Simulation summary

PBEsol run on HgMgSeTe (Pmm2) finished: hole conductivity effective mass (directional harmonic mean) = 0.141 m_e, arithmetic mean of the Voigt and Reuss shear moduli = 13.31 GPa, polycrystalline Young's modulus (Hill) = 36.19 GPa, ν_VRH = 0.360, longitudinal wave velocity of the polycrystalline aggregate = 3.223 km s⁻¹
PBE run on wurtzite ZnS, -3% (0001) biaxial strain, out-of-plane dimension fixed finished: hole conductivity effective mass (directional harmonic mean) = 0.456 m_e; vs experiment: unstrained ZnS (P63mc): hole mass 0.49 m_e (in the basal plane, top)
PBE+D3(BJ) run on BaSb2O6 (P-31m, No. 162) (remark: doubtful) finished: hole conductivity effective mass (directional harmonic mean) = 2.381 m_e
GLLB-SC run on BeSO4 (I-4), -1.2% biaxial strain in the (001) plane (remark: doubtful) finished: hole conductivity effective mass (directional harmonic mean) = 5.304 m_e
PBEsol run on chalcopyrite LiGaTe2 (I-42d) finished: hole conductivity effective mass (directional harmonic mean) = 0.332 m_e, arithmetic mean of the Voigt and Reuss shear moduli = 12.40 GPa, polycrystalline Young's modulus (Hill) = 32.64 GPa, elastic stiffness coefficient c11 = 40.74 GPa, elastic stiffness coefficient c12 = 20.12 GPa
PBEsol run on ceria (CeO2) (Fm-3m), -0.75% biaxial strain in the (001) plane (remark: doubtful) finished: hole conductivity effective mass (directional harmonic mean) = 1.336 m_e
r2SCAN run on 3C-SiC, [110] axis strained uniaxially by -1.6% finished: hole conductivity effective mass (directional harmonic mean) = 0.486 m_e, strain energy per atom = 4.068 meV per atom, uniaxial tensile stress (negative in compression) = -8.098 GPa; vs experiment: unstrained SiC (3C, F-43m): hole mass 0.45 m_e
PBEsol run on rock-salt BaSe (Fm-3m), at 1.5 GPa finished: hole conductivity effective mass (directional harmonic mean) = 0.444 m_e, arithmetic mean of the Voigt and Reuss shear moduli = 24.03 GPa, polycrystalline Young's modulus (Hill) = 61.59 GPa, elastic stiffness coefficient c11 = 110.4 GPa, elastic stiffness coefficient c12 = 15.31 GPa